First-principles data

Within PET-OMAD-S (machine-learned potential), the (100) facet of tetragonal Rh$_{3}$BSn [I4/mcm, #140] (11.4 Å thick film) is found to have a surface formation energy of 1.85 J m-2.

the (100) tetragonal CePdAl3 surface (10.6 Å film) was studied in GGA-PBEsol, where its electron work function equals 4.11 eV.

A nanosheet of monoclinic scandium orthotantalate [P2/m, #10] (layer number N = 1) was studied in TASK, where its ionization potential equals 8.35 eV.

The V$_\text{Al}^{0}$ defect in tetragonal Al$_{2}$Ti [I4/mmm, #139] (periodic cell with 27 atoms) was studied in GGA-PBEsol, where its density of states within about 0.4 eV of the Fermi energy equals 0.698 states/eV per atom.

Within HSE06, the Si$_\text{Ge}$ defect in hexagonal CoCrGe [P6$_{3}$/mmc, #194] (substituted fraction x = 1/12) is found to have a density of states within about 0.4 eV of the Fermi energy of 0.419 states/eV per atom, a spin polarisation in the vicinity of the Fermi level of -8.09 %, a net spin magnetization integrated over the cell of 48.15 Bohr magnetons and a maximum site-projected spin moment of 3.288 Bohr magnetons.

Within r²SCAN, the (010) facet of monoclinic calcium tungsten oxide [P2/c, #13] (11.5 Å thick film) is found to have an electron affinity of 3.57 eV.

Within mBEEF, the V$_\text{N}^{0}$ defect (site 4 of 4) in monoclinic AlInY$_{2}$N$_{4}$ [Pm, #6] (periodic cell with 32 atoms) is found to have a net spin magnetization integrated over the cell of 1 Bohr magnetons and a maximum site-projected spin moment of 0.119 Bohr magnetons.

As measured, bulk CaAuIn2 (Cmcm) has a band gap of 0 eV (metallic, no gap). Within HSE06, the (010) surface of CaAuIn2 [Cmcm] (10.8 Å film) is found to have a calculated E$_{g}$ of 0.00 eV.

Within PET-MAD-S 1.6 (machine-learned potential), the Sc$_\text{Ti}$ defect in tetragonal RuMo$_{2}$Ti$_{2}$ [I4/mmm, #139] (substituted fraction x = 1/10) is found to have a ΔE$_{sub}$ of 0.63 eV.

The (110) facet of cubic SnNiPtSc [F$\bar{4}$3m, #216] (4.5 Å thick film) was studied in SOGGA, where its electron work function equals 3.85 eV.

The (100) facet of K2NiF4-type C2S [I4/mmm, #139] (5.3 Å thick film) was studied in GGA-PBEsol, where its calculated E$_{g}$ equals 2.20 eV.

Within vdW-DF-cx, the (11$\bar{2}$0) facet of rhombohedral La$_{4}$N$_{2}$O [R$\bar{3}$m, #166] (5.4 Å thick film) is found to have a density of states within about 0.2 eV of the Fermi energy of 0.751 states/eV per atom.

Pb substituting for Mg in Mg4IrCu [I422] (1 in 32) was studied in BLYP (remark: doubtful: it includes the strain energy of another functional's geometry), where its ΔE$_{sub}$ equals 1.13 eV.

The Li$_\text{i}^{0}$ defect in orthorhombic GaLaOSe$_{2}$ [Pca2$_{1}$, #29] (40-atom simulation cell, with respect to the elemental phases) was studied in LDA (remark: doubtful: it includes the strain energy of another functional's geometry), where its defect formation energy equals -0.69 eV.

MgTi2C [R3m] was studied in HSE06, where its calculated E$_{g}$ equals 0.00 eV.

Within r²SCAN, the Sn$_\text{In}$ defect in tetragonal GaInLi$_{2}$S$_{4}$ [I$\bar{4}$, #82] (substituted fraction x = 1/4) is found to have a net spin magnetization integrated over the cell of 1 Bohr magnetons and a maximum site-projected spin moment of 0.195 Bohr magnetons.